Computed values

| compound | symmetry | case | functional | remark | result | measured |
|---|---|---|---|---|---|---|
| Gd2CuO4 | I4/mmm | - | PBEsol | - | lattice constant a 3.858 Å; lattice constant c 11.78 Å; density 8.370 g/cm³; mean distance to the nearest neighbour 2.118 Å | a = 3.892, c = 11.878 Å (diffraction) |
| Bi2RuCoO6 | C2/m | pressure: 3 GPa | r²SCAN | - | volume 12.2 Å³ per atom | - |
| SbNb2AsO10 | Pm | (001) in-plane biaxial strain of +1.2% | PET-OMAD-S (machine-learned potential) | - | volume 13.4 Å³ per atom | - |
| CaMgGe | F-43m | - | HSEsol | - | computed smallest direct gap 1.698 eV | - |
| WC-type NbN | - | pressure: 6 GPa | PBEsol | - | change in volume -1.697 % | - |
| SiGe | P3m1 | - | LDA | - | formation energy 0.03 eV per atom | - |
| HfPtS4 | P2/m | ε_biax = +2% in the (100) plane, all other strains zero | PBE+D3(BJ) | - | computed band gap 0.61 eV | - |
| Ga2AlNP2 | Imm2 | pressure: 5 GPa | PBE | - | lowest optical phonon at the zone centre (negative if imaginary) 86.68 cm⁻¹ | - |
| Fe3PtNi4 | P4/mmm | -0.5% [001] uniaxial strain | PBEsol | - | lattice constant a 5.070 Å; lattice constant c 3.549 Å; density 10.87 g/cm³; mean distance to the nearest neighbour 2.503 Å; shortest distance from Pt to its first shell of neighbours 2.535 Å; longest distance from Pt to its first shell of neighbours 2.547 Å | - |
| WSeTe | - | nanosheet | PBE | doubtful | electron affinity 3.19 eV | - |
| TaNbN2 | P321 | +1.5% [1-100] uniaxial strain | SevenNet-l3i5 (machine-learned potential) | - | energy relative to the unstrained cell 1.980 meV/atom; uniaxial stress, positive in tension 3.670 GPa | - |
| WRu | P4/mmm | with the lattice vectors of NbRu | LDA | - | computed band gap 0.00 eV | unstrained WRu (phase not stated): band gap 0 eV (a metal, no gap) |
| In2Al2As3P | R3m | - | SevenNet-0 (machine-learned potential) | - | volume 25.7 Å³ per atom | - |
| PbGe | R-3m | - | PBE | - | density 7.700 g/cm³; mean distance to the nearest neighbour 2.658 Å; lattice constant a 3.803 Å; lattice constant c 28.91 Å; mean distance from the Pb site to its 4 nearest neighbours 3.404 Å | - |
| WS2 | P6_3/mmc | (0001) in-plane biaxial strain of -2% | PBE+D3(BJ) | - | lowest optical phonon at the zone centre (negative if imaginary) 30.69 cm⁻¹; mean electronic relative permittivity 11.52; long-wavelength refractive index (mean over directions) 3.394; birefringence (extraordinary less ordinary index) -1.082 | WS2 (P63/mmc): size of the birefringence 1.31 (roughly, optically negative, for light of 1,550 nm, by spectroscopic ellipsometry, on exfoliated multilayer flakes); unstrained WS2 (3R, R3m): electronic permittivity 19 (in the basal plane, 298 K, derived from reflectance at 0.83 um); unstrained WS2 (P63/mmc): refractive index 3.75 (at 1550 nm, in the basal plane, spectroscopic ellipsometry) |
| CuGaAsCl | I212121 | - | PET-OMat-S (machine-learned potential) | - | formation energy -0.32 eV per atom | - |